Within r2SCAN meta-GGA, Ru (space group P63/mmc, #194) (under a constant hydrostatic pressure of 4 GPa, in tension along [2-1-10], other stresses relaxed, stress and strain counted from the hydrostatic state) (remark: not checked against measurements) is found to have an ideal strength in tension (first peak of the true stress vs. strain curve) of 32.4 GPa and an engineering strain at the peak of the tensile stress–strain curve of 12.5 %.
Within r2SCAN on r2SCAN+rVV10 geometries, a C atom (bonded to 3 H and N; one of 2 alike) of intact adsorbed SiMe3(NMe2) on bare m-ZrO2(-111) surface (coverage 0.75 per nm²) is found to have a ground-state Bader charge of C of 0.30 e, a final-state Bader charge of C, including the core-hole charge of -0.82 e, a gain in QTAIM electron population of the adsorbate due to the core hole (exaggerates the charge transfer) of 0.11 and a max–min spread in initial-state C 1s chemical shifts among like atoms of 0.34 eV.
Within PBEsol on HSE06 geometries, Au_{i} in beta-Si3N4 (charge -2, spin 1/2, about Cs symmetry, nucleus: Si with 4 N at 1.74 to 1.79 Å, 2.92 Å from the atom with the most spin) (remark: this charge is never the stable one) is found to have a net unpaired spin inside the atomic Voronoi polyhedron of 0.008 electrons.
Within rev-vdW-DF2, CuBr2 (space group C2/m, #12) (remark: has imaginary modes; open d shells are described poorly without a U) is found to have a cell volume per atom of 25.4 Å³ per atom. As measured, it has a volume of 25.58 Å³/atom (293 K, diffraction).